First-principles data

According to r²SCAN + spin-orbit coupling, free carriers (electrons) in trigonal HgGeS (P3m1) (remark: The undoped crystal's own electrons and holes change the coefficient by 10 μV/K or more up to 10¹⁹ per cm³ at 900 K, and the second set's often at heavier doping and lower temperature too. Those values hang on the gap, and on giving electrons and holes the same relaxation time. r2SCAN usually makes a gap too narrow. HSE06 gives these bands a gap of 0.94 eV) has a thermopower at 900 K for a doping level of 1e+18 cm⁻³ of -302 μV K⁻¹, a thermopower at 900 K for a doping level of 1e+19 cm⁻³ of -372 μV K⁻¹, a thermopower at 900 K for a doping level of 1e+20 cm⁻³ of -197 μV K⁻¹ and a thermopower at 900 K for a doping level of 1e+21 cm⁻³ of -81 μV K⁻¹.

According to r2SCAN, antifluorite dilithium telluride (Fm$\bar{3}$m) (300 K) has a phonon frequency at 50% of cumulative κ$_{lat}$ (grain size 100 nm) of 68 1/cm and a phonon frequency at 90% of cumulative κ$_{lat}$ (grain size 100 nm) of 99 1/cm.

At the r2SCAN level, cubic tungsten dinitride (Fd$\bar{3}$m) shows an energy above the convex hull of 166 meV per atom, an atomization energy per atom of 6.15 eV/atom, a ρ$_{calc}$ of 4.58 g/cm^3 and a ΔE$_f$ with SOC of -0.283 eV/atom. As measured, WN2 (phase not stated) has a density of 7.7 g/cm³ (298 K).

At the HSE06 + spin-orbit coupling level, holes in rhombohedral GaIn$_3$O$_6$ (R$\bar{3}$) shows a thermopower at 300 K for a doping level of 1e+18 cm⁻³ of 763 μV K⁻¹, a thermopower at 300 K for a doping level of 1e+19 cm⁻³ of 565 μV K⁻¹, a thermopower at 300 K for a doping level of 1e+20 cm⁻³ of 366 μV K⁻¹ and a thermopower at 300 K for a doping level of 1e+21 cm⁻³ of 164 μV K⁻¹.

According to r2SCAN, tetragonal Au$_2$CaF$_8$ (I422) (600 K) has a median free path of the heat carriers of 8.8 nm, a v$_{median}$ of heat-carrying phonons of 1.7 km/s and a median lifetime of heat-carrying phonons of 4.8 ps.

At the r²SCAN+U level, tetragonal FeCuYBaO$_5$ (P4mm) (300 K) shows a median group speed of heat-carrying modes in the direction of best heat conduction of 2.4 km/s and a median phonon lifetime (heat-carrying modes, κ$_{max}$ direction) of 4.9 ps.

At the r²SCAN and r²SCAN+rVV10 level, cubic Sc$_2$GeSe$_4$ (Fd$\bar{3}$m) shows a max. polar LO freq. of 284 1/cm.

According to HSE06 + spin-orbit coupling, electrons in Sc2TeSe2 (Immm) has a thermopower at 900 K for a doping level of 1e+18 cm⁻³ of -682 μV K⁻¹, a thermopower at 900 K for a doping level of 1e+19 cm⁻³ of -489 μV K⁻¹, a thermopower at 900 K for a doping level of 1e+20 cm⁻³ of -294 μV K⁻¹ and a thermopower at 900 K for a doping level of 1e+21 cm⁻³ of -122 μV K⁻¹.

At the r2SCAN level, hexagonal zinc monosulfide (P6$_3$mc) (600 K) shows a κ$_L$ of 11 W/m-K, a lattice thermal conductivity without isotope scattering of 11 W/m-K, a lattice contribution to the thermal conductivity with 100 nm grains of 5.7 W/m-K, a lattice thermal diffusivity α$_L$ of 5.2 mm²/s, a constant-volume heat capacity of 2.06 MJ/(m³ K) and a heat-capacity-weighted anharmonic linewidth-to-frequency ratio in percent of 4.0.

According to r²SCAN + spin-orbit coupling, free carriers (electrons) in triclinic ScNH$_3$Cl$_3$ (P$\bar{1}$) (remark: The electrons are so heavy that they may hop rather than move in bands, which the calculation assumes) has a thermopower at 300 K for a doping level of 1e+18 cm⁻³ of -712 μV K⁻¹, a thermopower at 300 K for a doping level of 1e+19 cm⁻³ of -514 μV K⁻¹, a thermopower at 300 K for a doping level of 1e+20 cm⁻³ of -316 μV K⁻¹ and a thermopower at 300 K for a doping level of 1e+21 cm⁻³ of -122 μV K⁻¹.

At the HSE06 + spin-orbit coupling level, holes in triclinic barium divanadate (P$\bar{1}$) (remark: The holes are so heavy that they may hop rather than move in bands, which the calculation assumes) shows a thermopower at 900 K for a doping level of 1e+18 cm⁻³ of 815 μV K⁻¹, a thermopower at 900 K for a doping level of 1e+19 cm⁻³ of 617 μV K⁻¹, a thermopower at 900 K for a doping level of 1e+20 cm⁻³ of 418 μV K⁻¹ and a thermopower at 900 K for a doping level of 1e+21 cm⁻³ of 221 μV K⁻¹.

At the r²SCAN and PBEsol+U level, monoclinic manganese thiochromite (C2/m) shows a max. polar LO freq. of 379 1/cm.

At the r²SCAN + spin-orbit coupling level, holes in triclinic VHgO$_3$ (P$\bar{1}$) shows a thermopower at 300 K for a doping level of 1e+18 cm⁻³ of 600 μV K⁻¹, a thermopower at 300 K for a doping level of 1e+19 cm⁻³ of 402 μV K⁻¹, a thermopower at 300 K for a doping level of 1e+20 cm⁻³ of 204 μV K⁻¹ and a thermopower at 300 K for a doping level of 1e+21 cm⁻³ of 43 μV K⁻¹.

According to r2SCAN, orthorhombic BaZnTe2O7 (Ama2) (remark: without LO-TO splitting) has a highest phonon wavenumber at q = 0 (without LO–TO splitting) of 787 1/cm.

At the r2SCAN level, monoclinic lanthanum monosilicate (P2$_1$/c) (300 K) shows a single-grain lattice thermal conductivity κ$_l$ (a axis, 100 nm grain) of 1.9 W/m-K, a b-axis κ$_{ph}$ within one 100 nm crystallite of 1.5 W/m-K and a phonon thermal conductivity in the c direction inside one 100 nm grain of 1.3 W/m-K.

According to r²SCAN and r²SCAN+rVV10, monoclinic Mg$_2$Sr$_2$Sb$_3$ (C2/m) has an ε$_{inf}$ of 9.72, an ionic dielectric constant of 5.81, a real part of the refractive index of 3.12, a birefringence of 0.262, a normal-incidence reflectivity from ε$_∞$ of 0.264 and an electronic polarizability α$_e$ of 38.7 Å³ per formula unit.

According to PBEsol + spin-orbit coupling, Th3P4-type La$_3$Te$_4$ has a bulk resistivity at room temperature of 190 uOhm cm. Experimentally, it has a resistivity of 360 μΩ cm (polycrystal, 295 K, PPMS transport measurement).

According to r2SCAN, delta′-niobium(III) nitride has a highest phonon energy ħω_max of 82 meV.

At the r2SCAN level, tetragonal aluminum monophosphide (P4$_2$/mnm) (300 K) shows a median free path of the heat carriers of 150 nm, a v$_{median}$ of heat-carrying phonons of 4.0 km/s and a median lifetime of heat-carrying phonons of 36 ps.

At the r2SCAN level, BaLaAlO4 (P212121) shows a root-mean-square displacement of aluminum atoms along a at 298 K of 0.065 angstrom, an rms displacement of Al along the b axis at 298 K of 0.070 angstrom, an Al c-axis RMS displacement at 298 K of 0.065 angstrom, a root-mean-square displacement of oxygen atoms along a at 298 K of 0.094 angstrom, an rms displacement of O along the b axis at 298 K of 0.098 angstrom and an O c-axis RMS displacement at 298 K of 0.096 angstrom.

According to r2SCAN, tetragonal Be$_2$TeSe (P$\bar{4}$m2) has a phonon contribution to the Helmholtz free energy (T = 50 K) of 55 meV per atom, a phonon contribution to the Helmholtz free energy (T = 100 K) of 53 meV per atom, a phonon contribution to the Helmholtz free energy (T = 200 K) of 40 meV per atom, a phonon contribution to the Helmholtz free energy (T = 298 K) of 19 meV per atom, a phonon contribution to the Helmholtz free energy (T = 600 K) of -83 meV per atom and a phonon contribution to the Helmholtz free energy (T = 1000 K) of -275 meV per atom.

According to HSE06 + spin-orbit coupling, holes in monoclinic AuRbBr$_3$ (C2/m) has a thermopower at 900 K for a doping level of 1e+18 cm⁻³ of 191 μV K⁻¹, a thermopower at 900 K for a doping level of 1e+19 cm⁻³ of 434 μV K⁻¹, a thermopower at 900 K for a doping level of 1e+20 cm⁻³ of 257 μV K⁻¹ and a thermopower at 900 K for a doping level of 1e+21 cm⁻³ of 88 μV K⁻¹.

According to r²SCAN+rVV10 and r²SCAN, tetragonal ZnMgTe$_2$ (P$\bar{4}$m2) has a C11 of 73.8 GPa, a C12 of 22.1 GPa, a C13 of 37.2 GPa, a C33 of 62.3 GPa, a C44 of 22.6 GPa and a C66 of 10.3 GPa.

According to r²SCAN + spin-orbit coupling, holes in hexagonal CuDyGe (P6$_3$mc) (remark: The undoped crystal's own electrons and holes change the coefficient by 10 μV/K or more up to 10²¹ per cm³ at 300 K, up to 10²¹ at 600 K and up to 10²¹ at 900 K, and the second set's often at heavier doping and lower temperature too. Those values, of which some even have their sign reversed, hang on the overlap, and on giving electrons and holes the same relaxation time. r2SCAN can close a real gap. In the DFT code and without spin-orbit coupling, HSE06 gives these bands no gap) has a thermopower at 600 K for a doping level of 1e+18 cm⁻³ of -27 μV K⁻¹, a thermopower at 600 K for a doping level of 1e+19 cm⁻³ of -27 μV K⁻¹, a thermopower at 600 K for a doping level of 1e+20 cm⁻³ of -26 μV K⁻¹ and a thermopower at 600 K for a doping level of 1e+21 cm⁻³ of 8 μV K⁻¹.